DFT results

SrMn2ZrO6 (space group No. 123), at a pressure of 12 GPa | PBEsol | net magnetic moment μ: 0.5 μ_B/atom
ordered Ge0.5Si0.5O2 (space group No. 65), under +3% shear between [010] and [100] | HSE06@PBE | calculated band gap: 4.6 eV
Zn4S2SeTe (space group No. 25), (010) plane strained biaxially by -1% | PBEsol | longest Se–X distance (X = first-shell neighbor): 2.435 Å | out-of-plane strain normal to (010): 0.777 %
Ca2Cd3Si (space group No. 166) | PET-OMAD-S (machine-learned potential) (remark: without LO-TO splitting) | top zone-centre optical mode: 238 cm^-1
Al13Os4 (space group C2/m) | PET-OMAD-S (machine-learned potential) | cell volume per atom: 15 Å3/atom
ordered Si2.5Ge0.5N4 (space group No. 6), uniaxially strained by -2.4% along [010] | GFN1-xTB (tight binding) | calculated direct gap Eg,dir: 3.991 eV
ordered Hf0.75Zr0.25O2 (space group No. 25) | PBEsol | unit-cell edge length a: 3.561 Å | b lattice parameter: 7.121 Å | unit-cell parameter c: 5.142 Å | theoretical density: 9.611 g/cm^3 | mean nearest-neighbour distance: 2.061 Å
YInN2 (space group No. 166) | revTPSS | calculated band gap: 1.5 eV
L12 VRh3 | PBEsol | C44: 220.6 GPa | ν (Hill average): 0.245 | aggregate compressional wave velocity VP: 6.813 km s⁻¹ | aggregate shear-wave velocity VS: 3.960 km s⁻¹ | elastic Debye temperature θD: 553.0 K
Li2MgMn3O8 (space group No. 166) | r2SCAN | net magnetic moment μ: 0.6 μ_B/atom; vs expt.: Li2MgMn3O8 (P4332): net moment = 0.643 μB/atom (roughly, at 1.8 K, by magnetisation measurements, on a polycrystal)
Fe4Co (space group No. 69), uniaxially strained by +1.5% along [100] | PBEsol (remark: doubtful) | density of states within about 0.2 eV of the Fermi energy: 1.002 states/eV per atom
ordered Cd0.5Zn0.5S (space group No. 156) | HSE06@PBE | calculated direct gap Eg,dir: 2.395 eV